DFT results

MACE-MPA-0 (machine-learned potential) gives Zr₄Fe₃RuCo₁₆ (space group P4̄3m, No. 215) an aggregate shear-wave velocity VS of 2.808 km/s and a θD from elastic constants of 399.5 K.

As measured, Lu2SiO5 (C2/c) has an optical gap of 6.6 eV (8 K). HSE06 predicts that X1-lutetium orthosilicate has a theoretical widest DOS gap near the Fermi level EF of 6.282 eV and a theoretical energy gap between occupied and unoccupied states of 6.282 eV.

r2SCAN predicts that OsTlOCl₄ (space group C2/m, No. 12) (remark: doubtful: it includes the strain energy of another functional's geometry) has a formation energy of -0.93 eV per atom.

HSE06 gives a neutral Se monovacancy (next to 2 Ag and 1 Se) in CsAgSe₄ (space group P2₁2₁2₁, No. 19) (24-atom supercell, referenced to the pure elements) (remark: doubtful: it includes the strain energy of another functional's geometry) a ΔEf of 0.47 eV.

HSE06+D3(BJ) gives vanadium diselenide (space group P6₃/mmc, No. 194) a largest local magnetic moment (spin contribution) of 1.496 μ_B.

r2SCAN+rVV10 gives a neutral vanadium monovacancy (next to 2 Pd and 12 V) in V₇Pd (space group I4/mmm, No. 139) (32-atom host supercell, V-rich regime) a ΔEf of 3.03 eV.

r2SCAN+D3(BJ)-ATM gives the K₂AuAgO₄(010) surface (space group Amm2, No. 38) (10.7 Å thick film) (remark: doubtful: it includes the strain energy of another functional's geometry) a surface energy of 0.32 J/m².

optB88-vdW gives Al₃InGa₄P₆Sb₂ (space group Pm, No. 6) (remark: doubtful: it includes the strain energy of another functional's geometry) a formation energy referenced to the R3m phases of In₂Ga₂P₃Sb and Al₂Ga₂P₃Sb of 1.735 meV atom⁻¹.